Computed values

formula & symmetry & case & experiment & functional & remark & result \\
\hline
PbSi6C & #111 & - & - & vdW-DF2 & - & near-Fermi-level density of states (DOS, window half-width ≈ 0.2 eV) 0.153 states/eV per atom \\
IrCuAl2 & Cmme & - & - & LDA & - & near-Fermi-level density of states (DOS, window half-width ≈ 0.2 eV) 0.082 states/eV per atom \\
Ag2In2SnSb & P-4m2 & - & - & HISS & - & near-Fermi-level density of states (DOS, window half-width ≈ 0.2 eV) 0.343 states/eV per atom \\
AuAg4In3 & P-6m2 & - & - & HSEsol & doubtful & near-Fermi-level density of states (DOS, window half-width ≈ 0.2 eV) 0.340 states/eV per atom \\
NbRu2Al & Fm-3m & +1.5% uniaxial strain along [111], other dimensions held & - & r²SCAN+rVV10 & - & near-Fermi-level density of states (DOS, window half-width ≈ 0.2 eV) 0.043 states/eV per atom; E_strained − E_unstrained 3.873 meV per atom; σ (uniaxial, tension positive) 6.076 GPa \\
vanadium rhodium silicide (V5RhSi2) & #115 & - & - & SOGGA & - & near-Fermi-level density of states (DOS, window half-width ≈ 0.2 eV) 0.697 states/eV per atom \\
tungsten aluminum oxide (WAlO4) & #65 & -2% (001) biaxial strain & - & PBEsol & - & near-Fermi-level density of states (DOS, window half-width ≈ 0.2 eV) 0.212 states/eV per atom; E_strained − E_unstrained 12.86 meV per atom; mean in-plane stress σ∥ (positive = tensile) -10.62 GPa \\
nickel nitride (NiN) & #216 & - & - & SOGGA & - & near-Fermi-level density of states (DOS, window half-width ≈ 0.2 eV) 0.875 states/eV per atom; ⟨vF⟩ 4.977 10⁵ m/s \\
cadmium tin selenide (CdSn3Se4) & #123 & - & - & r2SCAN & - & near-Fermi-level density of states (DOS, window half-width ≈ 0.2 eV) 0.073 states/eV per atom \\
ordered Sn0.5Ge0.5 & #164 & -0.8% (0001) biaxial strain & - & PBEsol & - & near-Fermi-level density of states (DOS, window half-width ≈ 0.2 eV) 0.246 states/eV per atom; ⟨vF⟩ 4.776 10⁵ m/s; E_strained − E_unstrained 1.052 meV per atom; mean in-plane stress σ∥ (positive = tensile) -0.746 GPa \\
Sc2S & P63/mmc & - & - & HSE06 & - & near-Fermi-level density of states (DOS, window half-width ≈ 0.2 eV) 1.218 states/eV per atom \\
W-Al compound W4Al3 & #139 & - & - & r2SCAN & - & near-Fermi-level density of states (DOS, window half-width ≈ 0.2 eV) 0.449 states/eV per atom \\
Ir-Co-Cu-Al compound IrCoCu2Al4 & #35 & - & - & r²SCAN+SOC & - & near-Fermi-level density of states (DOS, window half-width ≈ 0.2 eV) 0.088 states/eV per atom \\
hafnium tantalum carbide (Hf2Ta2C3) & #139 & - & - & r2SCAN & - & near-Fermi-level density of states (DOS, window half-width ≈ 0.2 eV) 0.521 states/eV per atom \\
Zr3PdCu2Al3 & P-62m & - & - & r2SCAN & - & near-Fermi-level density of states (DOS, window half-width ≈ 0.2 eV) 0.454 states/eV per atom \\
barium nickel phosphide (BaNi2P2) & #139 & pressurized to 1.5 GPa & - & PBEsol & - & near-Fermi-level density of states (DOS, window half-width ≈ 0.2 eV) 0.727 states/eV per atom \\
CaRu2S4O2 & #5 & - & - & LDA & - & near-Fermi-level density of states (DOS, window half-width ≈ 0.2 eV) 0.606 states/eV per atom \\
PtNO2F6 & #65 & pressurized to 1.5 GPa & - & optPBE-vdW & - & near-Fermi-level density of states (DOS, window half-width ≈ 0.2 eV) 0.691 states/eV per atom; spin polarization near EF -71.71 %; maximum spin magnetic moment on a single atom 0.450 μ_B \\
In4Sb3Se & Pmm2 & - & - & HSE06 & - & near-Fermi-level density of states (DOS, window half-width ≈ 0.2 eV) 0.396 states/eV per atom \\
ε-FeSi-type NiSi & - & -2% (001) biaxial strain & - & r2SCAN & - & near-Fermi-level density of states (DOS, window half-width ≈ 0.2 eV) 0.287 states/eV per atom; E_strained − E_unstrained 4.416 meV per atom; mean in-plane stress σ∥ (positive = tensile) -2.969 GPa \\
tin lead silicide (Sn2PbSi) & #156 & pressurized to 4.5 GPa & - & r2SCAN & - & near-Fermi-level density of states (DOS, window half-width ≈ 0.2 eV) 0.163 states/eV per atom \\
ordered Ta0.75Nb0.25 & #225 & - & - & HSE06 & - & near-Fermi-level density of states (DOS, window half-width ≈ 0.2 eV) 1.148 states/eV per atom; ⟨vF⟩ 6.580 10⁵ m/s \\
Fe-Pt-In compound FePt2In & #123 & - & - & LDA (VWN) & not the ground state & near-Fermi-level density of states (DOS, window half-width ≈ 0.2 eV) 0.702 states/eV per atom; ⟨vF⟩ 3.977 10⁵ m/s; spin polarization near EF -56.39 %; maximum spin magnetic moment on a single atom 2.936 μ_B \\
W2B3 & Imm2 & - & - & HSE06 & - & near-Fermi-level density of states (DOS, window half-width ≈ 0.2 eV) 0.213 states/eV per atom \\
Ba-Rh-Ir-Al compound BaRhIrAl2 & #119 & - & - & r2SCAN & - & near-Fermi-level density of states (DOS, window half-width ≈ 0.2 eV) 0.244 states/eV per atom; unscreened plasma energy averaged over polarisation directions 2.236 eV; in-plane Drude plasma frequency 2.229 eV; product of resistivity and electron mean free path, averaged over directions 54.35 10⁻¹⁶ Ω m²; in-plane ρλ product 60.83 10⁻¹⁶ Ω m² \\
lead germanide (PbGe2) & #164 & in the SnGe2 lattice & - & AM05 & - & near-Fermi-level density of states (DOS, window half-width ≈ 0.2 eV) 0.134 states/eV per atom \\
Mo-Pt-Ni compound MoPtNi2 & #25 & - & - & LDA & - & near-Fermi-level density of states (DOS, window half-width ≈ 0.2 eV) 0.836 states/eV per atom; ⟨vF⟩ 3.501 10⁵ m/s \\
strontium ruthenium oxide (SrRuO3) & #74 & - & SrRuO3 (Pnma): ordered moment = 1.4 μB (for Ru, neutron powder diffraction) & r2SCAN & - & near-Fermi-level density of states (DOS, window half-width ≈ 0.2 eV) 0.241 states/eV per atom; spin polarization near EF -99.06 %; maximum spin magnetic moment on a single atom 1.252 μ_B \\
AlBAsSb & #160 & pressurized to 8 GPa & - & r2SCAN & - & near-Fermi-level density of states (DOS, window half-width ≈ 0.2 eV) 0.266 states/eV per atom; ⟨vF⟩ 10.47 10⁵ m/s \\
InGa & Cmcm & on the lattice of InAl & - & PBEsol & - & near-Fermi-level density of states (DOS, window half-width ≈ 0.2 eV) 0.396 states/eV per atom; ⟨vF⟩ 11.52 10⁵ m/s \\
TaAlSi & P3212 & - & - & LDA & - & near-Fermi-level density of states (DOS, window half-width ≈ 0.2 eV) 0.467 states/eV per atom \\
ordered Sn0.5Ge0.25Si0.25 & #156 & - & - & r2SCAN & - & near-Fermi-level density of states (DOS, window half-width ≈ 0.2 eV) 0.143 states/eV per atom \\